We ran hybrid DFT (HSE06) on Sn5SiN8 (R-3m, #166) (fixed Sn5GeN8 cell) and found that its calculated smallest direct gap is 1.382 eV.

When SnPd2La2 (P4/mbm, #127) (fixed U2Pd2Sn cell) is calculated with PBEsol+SOC, the calculated E_gap is 0.00 eV.

We ran PET-MAD-S 1.6 (machine-learned potential) on kyanite (Al2SiO5) (ε_biax = +1% in the (001) plane) and found that its atomic volume is 9.3 Å^3/atom. In experiments on unstrained Al2SiO5 (P-1), the volume is 9.19 Å³/atom (diffraction).

We ran SevenNet-l3i5+D3(BJ) (machine-learned potential) on Hf2N2O (I4/mmm, #139) and found that its atomic volume is 17.2 Å^3/atom.

When Pb3P2Se6 (P-3) is calculated with hybrid DFT (HSE06), the atomic volume is 28.9 Å^3/atom.

We ran Hartree-Fock on helium (He) (Fm-3m, #225) (under an applied pressure of 4.5 GPa) and found that its calculated smallest direct gap is 33.14 eV.

When AgAu (P4/nmm, #129) is calculated with SCAN+rVV10, the formation energy from the elements is -0.04 eV atom⁻¹. In experiments on Ag0.5Au0.5 (alloy, Fm-3m), the formation enthalpy is -0.95 kcal/mol (solid solution).

When Tl3SeO4F (I4/mcm, #140) (-1.2% axial strain in the [001] direction) is calculated with CHGNet 0.3.0 (machine-learned potential), the ΔE vs. the undeformed cell is 0.134 meV/atom and the uniaxial tensile stress (negative in compression) is -0.181 GPa.

We ran WC on PtLa (P6_3/mmc, #194) and found that its calculated E_gap is 0.00 eV. Experiment gives PtLa (Cmcm) a band gap of 0 eV (a metal, no gap).

When ZrSe3 (Cmcm) (at 1 GPa) is calculated with DFT (LDA) (remark: doubtful: the gap is so narrow that the bands may be crossed or inverted), the calculated E_gap is 0.10 eV. When ZrSe3 (ZrSe3 type, P21/m) at ambient pressure is measured, the optical gap is 1.25 eV.

We ran GFN1-xTB (tight binding) on Al5Ga3As8 (Cm, #8) (+1.5% axial strain in the [001] direction) and found that its ΔE vs. the undeformed cell is 1.232 meV/atom and its uniaxial tensile stress (negative in compression) is 1.169 GPa.

When V2HgZnO7 (C2/m, #12) (C2 configuration, 67% heteroatomic pairs) is calculated with DFT (r2SCAN), the formation energy from the elements is -2.01 eV atom⁻¹.

When R-niobium(V) oxide (C2/m, #12) (ε_biax = +0.75% in the (100) plane) is calculated with DFT (LDA), the hole effective mass (harmonic mean over directions) is 1.919 mₑ.

We ran hybrid DFT (HSE06) on YInTe2 (P4/mmm, #123) and found that its density of states within about 0.4 eV of the Fermi energy is 0.189 states/eV per atom.

When calcium fluorosilicate (CaSiF6) (R-3, #148) (+1% axial strain in the [0001] direction) is calculated with DFT (r2SCAN) (remark: doubtful: it relaxed to a cell whose proportions differ from the given one's by over 8%), the calculated E_gap is 8.73 eV.

When Cu5Ag3 (P2/m, #10) (ε_biax = -1.5% in the (001) plane) is calculated with hybrid DFT (HSE06) (remark: doubtful: the k-mesh, or the interpolation on it, may be too coarse), the density of states within about 0.2 eV of the Fermi energy is 0.223 states/eV per atom.

When AgSbO2 (R-3m, #166) is calculated with hybrid DFT (HSE06), the formation energy from the elements is -0.04 eV atom⁻¹.

We ran SCAN on WLuF6 (Fm-3m, #225) and found that its density of states within about 0.2 eV of the Fermi energy is 1.554 states/eV per atom.

We ran DFT-PBEsol on Ge2TeS3 (C2, #5) (-0.5% axial strain in the [010] direction) and found that its median optical transition energy E_med is 4.482 eV, its ΔE vs. the undeformed cell is 0.086 meV/atom and its uniaxial tensile stress (negative in compression) is -0.092 GPa.

We ran GAM on Ti3Co4 (I4/mmm) and found that its density of states within about 0.2 eV of the Fermi energy is 1.226 states/eV per atom, its spin polarization near the Fermi level is -50.47 % and its largest atomic spin magnetic moment is 1.685 μ_B.

We ran hybrid DFT (HSE06) on ZnPb3S4 (P-43m, #215) and found that its density is 5.413 g/cc, its ⟨dNN⟩ is 2.572 angstrom, its unit cell dimension a is 6.300 angstrom and its mean distance d_avg of the 4 nearest atoms from the Pb site is 2.852 angstrom.

When RhIr3LaCa (R-3m, #166) is calculated with BLYP, the calculated E_gap is 0.00 eV.

We ran hybrid DFT (HSE06) on Mg2SnCdTe4 (I-4, #82) (remark: doubtful: it includes the strain energy of another functional's geometry) and found that its formation energy from the elements is -0.63 eV atom⁻¹.

When ULi4O5 (I4/m, #87) (ε_biax = +1.5% in the (001) plane) is calculated with N12 (remark: without LO-TO splitting), the highest optical phonon frequency at Γ is 707 cm-1.

When NiRbO6I (P312, #149) (under an applied pressure of 6 GPa) is calculated with DFT-PBEsol (remark: doubtful: two programs disagree under PBEsol), the electron effective mass is 2.36 mₑ.

We ran DFT (r2SCAN) on CdNi6Ta (P4/mmm, #123) and found that its optical reflectance for 589 nm light is 65.17 %, its extinction coefficient at 589 nm is 4.236, its optical constant n at 193 nm is 1.175 and its extinction coefficient at 193 nm is 2.073.

We ran GFN1-xTB (tight binding) on Al8P7As (Fmm2, #42) (remark: without LO-TO splitting) and found that its highest optical phonon frequency at Γ is 396 cm-1.

When Ge2H6O2S (Cmcm) is calculated with HSE03, the calculated smallest direct gap is 4.103 eV and the hole effective mass (harmonic mean over directions) is 1.535 mₑ.

We ran PET-OMat-S (machine-learned potential) on TlY3 (Pm-3m, #221) and found that its lowest zone-center optical phonon frequency (negative if imaginary) is 80.78 cm-1.

When VCo2Si2 (I4/mmm, #139) (fixed Co2ZrSi2 cell) is calculated with hybrid DFT (HSE06), the polycrystalline transverse sound velocity is 3.304 km s⁻¹ and the Debye temperature (elastic) is 465.8 K.

We ran MS-PBEl on Sc6Mn3AlGa2C3 (C2/m) and found that its density of states within about 0.4 eV of the Fermi energy is 0.366 states/eV per atom.

When Al3Ga2P5 (Cm, #8) (-0.75% axial strain in the [100] direction) is calculated with DFT (r2SCAN), the threshold energy for strong absorption (10 per micrometer) is 3.484 eV, the optical reflectance for 589 nm light is 26.83 %, the optical constant n at 589 nm is 3.149, the extinction coefficient at 589 nm is 0.000, the optical constant n at 193 nm is 1.616 and the extinction coefficient at 193 nm is 3.051.